First-principles data

According to r²SCAN, YNiPtB2C (Cmme) (1 + 1 superlattice) has an average nearest-neighbor distance around Ni (CN = 4) of 2.108 angstrom. At the vdW-DF2 level, HfZrInN (No. 13) ((2+2) SL) (remark: doubtful: it includes the strain energy of another functional's geometry) shows a formation enthalpy of -0.92 eV atom⁻¹. According to BEEF-vdW, Ti4AlGaO2 (P-6m2) (1 + 1 superlattice) has a cell volume per atom of 13.1 Å3/atom. According to r²SCAN, BaSrCu2Ge4 (No. 38) ((1+1) SL) has a formation enthalpy of -0.44 eV atom⁻¹. According to r2SCAN+rVV10, Ta4ReWMnCr (No. 6) ((2+2) SL) has a DOS near E_F (about ±0.4 eV) of 0.563 states/eV per atom. Measurements on SnO2 (P42/mnm) find a volume of 11.92 Å³/atom (diffraction). At the rigid-ion Morse (force field) level, alpha-PbO2-type SnO2 shows a cell volume per atom of 11.8 Å3/atom. At the GGA-PBEsol level, RbKO2 (No. 12) ((2+2) SL) shows a Voigt–Reuss–Hill shear modulus of 14.48 GPa, a VRH Young's modulus of 38.03 GPa, a median optical transition energy of 9.350 eV, a Poisson's ratio ν_H in the Hill approximation of 0.314, a longitudinal sound velocity v_l (polycrystalline) of 4.058 km s⁻¹ and a shear sound speed (polycrystalline) of 2.115 km s⁻¹. At the HSE level, MgHfZrIn (No. 47) ((2+2) SL) shows a calculated energy band gap of 0.00 eV.